Calculated properties

Ti4Nb4Zn (I4/mmm) | r²SCAN | DOS at the Fermi level 1.20 per eV per atom
Mn₂Sn (P6₃/mmc, no. 194) | r²SCAN | shear modulus μ 30.1 GPa | E-modulus 78.9 GPa | lateral contraction ratio ν 0.31 | mass per unit volume 7.13 g cm⁻³ | bulk modulus of elasticity 68.6 GPa | AU 1.1
Sr₂RhPtAl₄ (Amm2, no. 38) | r²SCAN | mean Bader effective charge QB of Sr 1.35 e | mean Bader effective charge QB of Rh -3.60 e | mean Bader effective charge QB of Pt -3.79 e | mean Bader effective charge QB of Al 1.17 e
AlMoO4 (Cmmm) | r2SCAN+U | mean Bader effective charge QB of Al 2.60 e | mean Bader effective charge QB of Mo 2.71 e | mean Bader effective charge QB of O -1.33 e
LaMg₃ (P6₃/mmc, no. 194) | r²SCAN | mean atomic volume 27.6 Å^3/atom [observed: LaMg3 (Fm-3m): volume = 26.16 Å³/atom (diffraction)]
TaNb₂Rh (P4₂/mmc, no. 131) | r²SCAN | formation energy per atom -0.33 eV per atom
MnRh₂Te₄ (Fd3̄m, no. 227) | r2SCAN+rVV10 | mean Bader effective charge QB of Mn 0.86 e | mean Bader effective charge QB of Rh -0.10 e | mean Bader effective charge QB of Te -0.17 e
Rb₂KNaI₄ (P2/m, no. 10) | r2SCAN+rVV10 | computed VBM–CBM gap 4.32 eV